DFT results

| crystal | space group | system | observed | theory | remark | result |
|---|---|---|---|---|---|---|
| Ti2CdAu | Pmm2 | 3 + 3 superlattice | - | BLYP | - | computed band gap Eg 0.00 eV |
| HfZrNi4Si4 | Cmmm | 1 + 1 superlattice | - | DFT (PBEsol) | - | electronic DOS in a window of about ±0.4 eV centered on the Fermi energy 0.581 states/eV per atom |
| yttrium tantalate | Cmc21 | - | YTaO4 (phase not stated): optical gap 5.0 eV (luminescence excitation spectrum) | evGW0@r²SCAN | - | computed band gap Eg 5.71 eV |
| Li2AgSb | F-43m | - | - | DFT (PBEsol) | - | formation energy per atom -0.48 eV per atom |
| CrRu5 | P4/mmm | - | - | DFT (PBEsol) | - | atomic volume 13.1 Å^3/atom |
| Fe4RbKSe4 | P4/mmm | superlattice with a 1 + 1 repeat | - | r2SCAN meta-GGA | - | net spin moment 1.31 μB/atom |
| tetragonal NbRu | - | - | volume 15.21 Å³/atom (diffraction) | WC | - | atomic volume 15.5 Å^3/atom |
| ZrScCu2Si2 | P21/m | superlattice with a 1 + 1 repeat | - | DFT (PBEsol) | - | electronic DOS in a window of about ±0.4 eV centered on the Fermi energy 0.473 states/eV per atom |
| Ta3Fe | Cmcm | - | - | WC | - | electronic DOS in a window of about ±0.4 eV centered on the Fermi energy 0.835 states/eV per atom |
| LuTaN2 | P63/mmc | - | - | r2SCAN meta-GGA | - | atomic volume 11.6 Å^3/atom |
| ordered Hf0.5Zr0.5Ge2 | Amm2 | superlattice with a 1 + 1 repeat | - | PET-MAD-S 1.6 (machine-learned potential) | - | formation energy per atom -0.55 eV per atom |
| AgGa3AsPSe2 | Pmm2 | superlattice with a 1 + 1 repeat | - | r2SCAN meta-GGA | - | average electron effective mass 0.09 m_0 |
| TaSeS | R-3m | superlattice with a 4 + 4 repeat | - | rev-vdW-DF2 | - | electronic DOS in a window of about ±0.4 eV centered on the Fermi energy 0.478 states/eV per atom |
| ZrIr2Cu | P4/mmm | - | - | MS-PBEl | doubtful: it includes the strain energy of another functional's geometry | formation energy per atom -0.54 eV per atom |
| osmium dinitride | Pnnm | - | - | RPA@r²SCAN | - | formation energy per atom 0.62 eV per atom |
| RhPtAg | P2/c | superlattice with a 2 + 2 repeat | - | DFT (PBEsol) | - | atomic volume 15.0 Å^3/atom |